Computed values

## K4ThSe4 [C2/m]
SevenNet-l3i5+D3(BJ) (machine-learned potential) results
lowest optical phonon frequency at Γ (imaginary shown as negative): 52.37 cm^-1

## C6H4F8N2O6 [P-1], -0.8% biaxial strain in the (100) plane
rVV10 results
volume per atom: 10.3 A^3/atom
lab value: unstrained C6H4F8N2O6 (P-1): volume 11.69 Å³/atom (293 K, diffraction)

## Ba3Ag2Sb4 [C2/m]
GGA-PBEsol results
bulk modulus: 39 GPa

## Co1 Ni1 Pt2 [Pmmm], ordered Pmmm structure with 17% unlike-atom pairs
GGA-PBEsol results
net magnetic moment μ: 0.81 μB per atom

## Mg2SnO4 [C2/m]
HSE results
remark: doubtful: it includes the strain energy of another functional's geometry
ΔEf: -2.29 eV/atom

## Co1 Ga1 Hf1 Rh1 [F-43m], [110], [001] shear strain component = +2.4%
r²SCAN results
computed band gap: 0.00 eV

## Cu1 Ni3 S4 [P-43m]
TASK results
density of states N(E) averaged over approximately EF ± 0.2 eV: 0.867 states/eV per atom

## Ag3 Al1 Co3 [R3m], spin-polarized, FM
GGA-PBEsol results
density of states N(E) averaged over approximately EF ± 0.2 eV: 1.002 states/eV per atom
spin polarization near the Fermi level: -55.90 %
largest on-site spin moment: 1.753 μ_B